## ordered Mg0.5Cd0.5ClBr in #8
LDA results
remark: doubtful: it includes the strain energy of another functional's geometry
formation energy: -1.56 eV per atom

## strontium titanium trioxide in #160
MACE-MPA-0+D3(BJ) (machine-learned potential) results
formation energy: -3.39 eV per atom
measured: SrTiO3 (Pm-3m): formation enthalpy = -1671 kJ/mol (298 K, Kubaschewski's thermochemical tables)

## HfAgGe in #139
GGA-PBE results
remark: doubtful: it includes the strain energy of another functional's geometry
formation energy: -0.34 eV per atom

## ZrSnTe4 in #115
SevenNet-l3i5 (machine-learned potential) results
formation energy: -0.39 eV per atom

## ordered Hg0.2Zn0.8S in #160
r2SCAN+rVV10 results
remark: doubtful: it includes the strain energy of another functional's geometry
formation energy: -0.83 eV per atom

## Li2PbPSb in #99
PET-MAD-S 1.6 (machine-learned potential) results
formation energy: -0.19 eV per atom

## HfTi2N3 in #164
SCAN results
formation energy: -1.96 eV per atom

## Tl2As2HfS6 in P-3
GGA-PBE results
formation energy: -0.62 eV per atom